Computed values

diarsenic trisulfide [Pnma, no. 62] by LDA (remark: without LO-TO splitting) -> highest-frequency Γ mode without LO–TO splitting 379 cm⁻¹
AgRbBi2S4 [C2, no. 5] by AM05 -> E_f -0.45 eV per atom
silver aluminum oxide [I-42d, no. 122] by HSE06 -> atomic volume 12.7 Å^3/atom [experimental value: AgAlO2 (P63/mmc): volume = 11.09 Å³/atom (diffraction)]
strontium carbonate [Ama2, no. 40] by HSE06+BSE -> binding energy Eb of the lowest-energy direct exciton 2.853 eV, photon energy of the first optically allowed exciton resonance 5.340 eV, real part of the complex refractive index at 589 nm with excitonic effects 1.706 [experimental value: SrCO3 (Pnma): refractive index = 1.61 (at 589 nm)]
Ga4TeS3 [P3m1, no. 156], -2.25% biaxial strain in the (0001) plane, other dimensions held by vdW-DF2 -> minimum optical phonon frequency ω_min at the Γ point (imaginary modes negative) 12.21 cm⁻¹
Ga3TeSe2 [Cm, no. 8], +1% biaxial strain in the (001) plane, other dimensions held by r2SCAN+D3(BJ) -> minimum optical phonon frequency ω_min at the Γ point (imaginary modes negative) 50.57 cm⁻¹
Nb6As5P [P-62m, no. 189] by MACE-MPA-0 (machine-learned potential) -> atomic volume 17.2 Å^3/atom
VIr2Ga [Fm-3m] by PBEsol -> density of states within about 0.2 eV of the Fermi energy 1.218 states/eV per atom, average band velocity magnitude at EF 1.618 10⁵ m/s, spin polarization near the Fermi level 71.30 %, largest on-site spin moment 1.273 μ_B
TiMoSi4 [F222, no. 22] by r2SCAN+SOC -> atomic volume 13.7 Å^3/atom
Hg4CdSeTe4 [R3m, no. 160], +3.6% shear strain between [11-20] and [0001] by r2SCAN -> strain energy per atom 1.569 meV atom⁻¹, shear stress σs 0.412 GPa
MgInIBrCl [Pmmm, no. 47] by PBEsol -> computed band gap 2.05 eV
MgCd3SeTe3 [Pmm2], +1% uniaxial strain along [010] by r2SCAN -> minimum optical phonon frequency ω_min at the Γ point (imaginary modes negative) 32.97 cm⁻¹, mean electronic dielectric constant ε∞ 6.609, long-wavelength refractive index n∞ averaged over polarisation directions 2.571
WRuRhPt [Pmmm] by SOGGA -> E_f -0.21 eV per atom
InGaSTe2 [Cc], -1% biaxial strain in the (001) plane by LDA -> strain energy per atom 1.363 meV atom⁻¹, mean biaxial stress (tension positive) -0.785 GPa
1T-vanadium(IV) selenide by r2SCAN+rVV10 -> total magnetic moment per atom 0.35 μB/atom
Fe2Mn3Ni [C2/m, no. 12] by PBEsol (remark: not the ground state; doubtful) -> average Mn-site bond length (12 nearest neighbors) 2.443 Å
GaAl2P3 [Imm2, no. 44] by LDA -> atomic volume 19.9 Å^3/atom
Cu2Ga2Se3S [C2, no. 5] by vdW-DF3-opt2 (remark: doubtful: it includes the strain energy of another functional's geometry) -> E_f -0.49 eV per atom
Au4Ag2ZnCd [I4/mmm, no. 139], +3% uniaxial strain along [110] by r2SCAN+SOC -> computed band gap 0.00 eV
ε-indium sulphide, -3% biaxial strain in the (11-20) plane by MACE-MPA-0 (machine-learned potential) -> minimum optical phonon frequency ω_min at the Γ point (imaginary modes negative) 59.66 cm⁻¹
BaPb2SnTe4 [P4/mmm] by mBEEF -> harmonic mean of the directional hole effective masses 0.190 m0
InB3AsSb3 [P3m1, no. 156] by r2SCAN (remark: without LO-TO splitting) -> highest-frequency Γ mode without LO–TO splitting 640 cm⁻¹
L10 CoPd by PBEsol -> density of states within about 0.4 eV of the Fermi energy 1.216 states/eV per atom, spin polarization near the Fermi level -72.42 %, ω_max(Γ) of the simulation cell 272.7 cm⁻¹, largest on-site spin moment 1.903 μ_B [experimental value: CoPd (alloy, Fm-3m): ordered moment = 2 μB (for Co, neutron diffuse scattering)]
Nb2AgC [P63/mmc] by r2SCAN -> crystal density 8.356 g/cm³, average distance from each atom to its closest neighbor 2.374 Å, a 3.123 Å, unit-cell edge length c 14.38 Å, average Ag-site bond length (12 nearest neighbors) 3.061 Å
NbPt2 [Immm, no. 71], +4.5% shear strain between [100] and [001] by BEEF-vdW (remark: without LO-TO splitting) -> highest-frequency Γ mode without LO–TO splitting 188 cm⁻¹
SrSbH [R3m, no. 160] by PBEsol -> minimum optical phonon frequency ω_min at the Γ point (imaginary modes negative) 107.8 cm⁻¹
sodium hexafluorostannate(IV) [P-31m, no. 162] by PBEsol -> minimum optical phonon frequency ω_min at the Γ point (imaginary modes negative) 66.23 cm⁻¹, mean electronic dielectric constant ε∞ 2.038, long-wavelength refractive index n∞ averaged over polarisation directions 1.428, birefringence (ne − no) 0.004
HgCdSeTe [I212121, no. 24] by PBEsol (remark: without LO-TO splitting) -> highest-frequency Γ mode without LO–TO splitting 177 cm⁻¹
InAl3AsSb3 [Cm], +3% biaxial strain in the (001) plane, other dimensions held by r2SCAN (remark: without LO-TO splitting) -> highest-frequency Γ mode without LO–TO splitting 313 cm⁻¹
TiRhP [F-43m, no. 216] by vdW-DF -> c44 67.82 GPa, ν_VRH 0.343, polycrystalline P-wave velocity 5.904 km s⁻¹, transverse acoustic velocity vT in polycrystalline form 2.889 km s⁻¹, Debye temperature from elastic constants 378.7 K
Cu2GaZn3 [P-4m2] by HSE06 (remark: without LO-TO splitting) -> highest-frequency Γ mode without LO–TO splitting 212 cm⁻¹
AgBTe2 [C2/m, no. 12] by rev-vdW-DF2 -> computed band gap 0.00 eV